Calculated properties

compound, space group, system, theory, remark, result, measured
Ca2Al2Se5, P-3m1, -, r2SCAN+D4, -, computed widest gap near the Fermi level 1.368 eV; computed gap between filled and empty levels 1.368 eV, -
In6AlP5Sb2, P1, "neutral P interstitial (P(i)), 28-atom supercell, referenced to the pure elements", MS0, doubtful: it includes the strain energy of another functional's geometry, defect formation energy 2.37 eV, -
half-Heusler ZrPdGe, -, "Zr-site Nb (Nb(Zr)), on 1 of 8 sublattice sites", WC, doubtful: it includes the strain energy of another functional's geometry, substitution energy 1.91 eV, -
Ba2Ga3Ge, P6/mmm, -, MACE-MPA-0 (machine-learned potential), -, bulk modulus 35 GPa, -
MgPtCuIn, F-43m, -, SevenNet-0 (machine-learned potential), -, lowest optical phonon at the zone centre (negative if imaginary) 66.49 cm⁻¹, -
LaOBr, P4/nmm, -, SevenNet-0 (machine-learned potential), doubtful: it relaxed to a cell whose proportions differ from the given one's by over 8%, energy of formation -3.09 eV/atom, -
Mn2ZnGa, P4/mmm, "neutral B interstitial, 32-atom cell", PBEsol, -, density of states within about 0.4 eV of the Fermi level 0.563 states/eV per atom; spin polarisation near the Fermi level -30.13 %; net spin moment of the cell 39.49 μB; largest spin moment on one atom 2.613 μB, -
CoPt3, Pmmm, "(110) surface, 6.6 Å film", HSE06, -, net moment 0.87 μB/atom, -
ordered Ta0.8Nb0.2W, P4/mmm, "Nb-site Sn (Sn(Nb)), on 1 of 4 sublattice sites", PBEsol, -, density of states within about 0.4 eV of the Fermi level 0.730 states/eV per atom, -
NaBaScSi2O7, P21/m, "O-site N (N(O)) (site 1 of 5), on 1 of 14 sublattice sites", revPBE0, doubtful, computed widest gap near the Fermi level 3.926 eV, -
MgHf2Ni4Al, P-3m1, "(10-10) face, film 10.7 angstroms in thickness", SevenNet-l3i5 (machine-learned potential), -, surface energy 2.04 J/m2, -
Hf3Ni2Ge4, C2/m, -, r2SCAN, -, density of states within about 0.4 eV of the Fermi level 0.416 states/eV per atom, -
Y5NiSe4, I4/m, -, HSE06, -, computed band gap 0.00 eV, -
Rb2NiAs2, Cmcm, "(1 0 0) face, film 13.5 angstroms in thickness", HSE06, -, computed band gap 0.69 eV, -
ordered InP0.125As0.875, Cm, -, r2SCAN, -, lattice constant a 29.16 Å; lattice constant b 4.294 Å; lattice constant c 7.436 Å, -
Li2ZrO3, Cmmm, "(100) surface, 6.3 Å film", PBEsol, -, computed smallest direct gap 1.676 eV, "bulk Li2ZrO3 (C2/c): smallest direct gap 5.5 eV (powder, UV-vis diffuse reflectance)"